First-principles data

## PdPtBe$_{2}$ (P4/mmm), spin-orbit: if heavy
the Boltzmann equation for a metal (r2SCAN, scaled by Ziman's formula, with PBEsol's spin-orbit correction) results
Ziman resistivity ρ$_{e}$-ph at T = 77 K: 1.14 uOhm cm

## Ba$_{3}$BiN(21$\bar{3}$0) surface (P6$_{3}$/mmc)
r2SCAN results
remark: perhaps lowered by a distortion
surface energy γ: 0.5 J/m²

## Lu$_{2}$Ge$_{2}$O$_{7}$ (C2/m)
r2SCAN results
magnetic moment per atom: 0.0 Bohr magnetons per atom

## CoTaO4 (No. 113)
r2SCAN results
E$_{f}$: -2.3 eV per atom

## Zr$_{6}$RuSi$_{2}$ (P$\bar{6}$2m)
r2SCAN results
E$_{f}$: -0.6 eV per atom

## orthorhombic perovskite PbZrO$_{3}$ (Pbam), NSP calculation
HSE06 results
V/N: 14 Å³ per atom
expt.: PbZrO3 (Pbam): volume = 14.25 Å³/atom (300 K, diffraction)

## CsKSb (Pnma)
r2SCAN+rVV10 results
V/N: 42 Å³ per atom

## Tl$_{2}$PdSe$_{2}$(021) surface (Cmc2$_{1}$)
r2SCAN+rVV10 results
surface energy γ: 0.4 J/m²

## CaO2 (I4/mmm)
r2SCANh results
remark: without LO-TO splitting
ω$_{max}$(Γ): 954 cm⁻¹

## OsBe(0001) surface (P$\bar{6}$m2)
r2SCAN results
surface energy γ: 2.5 J/m²

## Ga$_{2}$CN (P$\bar{4}$m2)
r2SCAN results
root mean square Fermi velocity: 6.79 10⁵ m/s
plasma frequency along the a axis: 5.71 eV
plasma frequency along the b axis: 5.71 eV
unscreened plasma frequency along c: 1.92 eV

## RhIr$_{2}$ (C2/m)
HSE06 results
magnetic moment per atom: 0.0 Bohr magnetons per atom

## AgCd$_{4}$P$_{11}$ (F$\bar{4}$3m)
r2SCAN+rVV10 results
V/N: 22 Å³ per atom

## FeNbO$_{4}$ (P2$_{1}$2$_{1}$2)
r2SCAN+U results
calculated direct gap E$_{g}$^dir: 2.73 eV
calculated E$_{g}$ (with SOC): 2.61 eV
expt.: FeNbO4 (phase not stated): optical gap = 2.05 eV (indirect, photoelectrolysis quantum efficiency); FeNbO4 (alloy, Pbcn): band gap = 2.08 eV (photoelectrochemical spectral response)

## spinel CdAl$_{2}$S$_{4}$ (Fd$\bar{3}$m)
HSE06 results
calculated E$_{g}$: 3.5 eV
expt.: CdAl2S4 (I-4): band gap = 3.82 eV (single crystal, 295 K, transmittance and reflectance)

## HgGa$_{2}$S$_{2}$ (R$\bar{3}$m)
HSE06 results
calculated direct gap E$_{g}$^dir: 1.23 eV

## Be$_{2}$BPN$_{4}$ (Pc), temperature: 300
Boltzmann equation in r2SCAN results
isotropic average of the lattice thermal conductivity at 300 K at the r2SCAN level: 199.8 W/mK
lowest directional κ$_{L}$ at 300 K (r2SCAN, phonon BTE): 190.05 W/mK
max-to-min anisotropy ratio of the phonon thermal conductivity at 300 K from r²SCAN BTE calculations: 1.11
average phonon linewidth-to-frequency ratio at 300 K from the Boltzmann transport equation with r2SCAN: 0.11 %
wave-like tunneling fraction of the lattice thermal conductivity at 300 K from the Boltzmann transport equation with r2SCAN: 0.08 %

## BeB$_{2}$S$_{4}$ (I$\bar{4}$), temperature: 300, grain: 20
HSE06 results
phonon thermal conductivity in the direction of highest conductivity at 300 K from HSE06 Boltzmann transport calculations: 77.12 W/mK
direction-averaged LTC in the isotopically pure limit at 300 K (phonon BTE at the HSE06 level): 66.31 W/mK
Γ$_{4ph}$/Γ$_{total}$ of heat-carrying modes (300 K, BTE, HSE06): 2.1 %
phonon MFP at 50% of cumulative κ$_{L}$ at 300 K from the HSE06 Boltzmann transport equation: 173.4 nm
a-axis lattice thermal conductivity at 300 K (BTE, HSE06): 56.18 W/mK
lattice contribution to the thermal conductivity along b at 300 K (Boltzmann transport, HSE06 hybrid functional): 56.18 W/mK

## RhBO$_{3}$ (P6$_{3}$/m)
r2SCAN results
shear modulus G: 48 GPa
Young's modulus of elasticity: 124 GPa

## SrTi$_{2}$O$_{5}$ (Pmmn)
r2SCAN results
magnetic moment per atom: 0.0 Bohr magnetons per atom

## AgBiTi$_{2}$O$_{6}$(01$\bar{1}$2) surface (R3)
r2SCAN+rVV10 results
surface energy γ: 1.2 J/m²

## CuPt3O4 (Pmna), (121) surface
r2SCAN+rVV10 results
work function: 5.7 eV

## TiV$_{2}$O$_{6}$ (Amm2)
HSE06, on the structure from r2SCAN+U, of the electrons alone, at long wavelengths results
refractive index anisotropy (Δn): 0.102
optical refractive index: 2.605

## LiZr$_{3}$TaN$_{6}$(010) surface (Fdd2)
r2SCAN results
surface energy γ: 1.0 J/m²

## AgRh$_{2}$Ir$_{3}$Sb$_{4}$Te$_{2}$Se$_{6}$ (P$\bar{3}$), gap: HSE06, wavelength: 365, period: 100, width: 30, height: 150
r2SCAN+rVV10, with independent particles results
n$_{film}$(365 nm): 3.57
imaginary part of the film's refractive index at 365 nm: 2.42

## Mg$_{6}$SeS$_{5}$ (P$\bar{4}$m2)
HSE06 results
calculated E$_{g}$: 3.7 eV

## Pa$_{2}$HfSnN$_{4}$ (P4/mmm)
r2SCAN results
V/N: 17 Å³ per atom

## cubic perovskite BaZrO$_{3}$
r2SCAN, of the electrons alone, at long wavelengths results
refractive index anisotropy (Δn): 0.000
optical refractive index: 2.117

## GaVO$_{4}$ (Pc)
DD-r2SCANH with spin-orbit coupling results
calculated E$_{g}$: 7.0 eV

## Li$_{2}$CrO$_{3}$ (Cmc2$_{1}$)
r2SCAN+U results
E$_{f}$: -2.2 eV per atom

## InS (Pnnm), temperature: 600, bands: hse06, carriers: electrons, doping: 19
perturbation theory (r2SCAN) results
electronic dielectric constant supplied to AMSET: 7.8

## Ca$_{8}$Cr$_{3}$RhV$_{4}$O$_{24}$ (P$\bar{1}$)
r2SCAN+U, with HSE06's ε∞ results
static dielectric constant: 44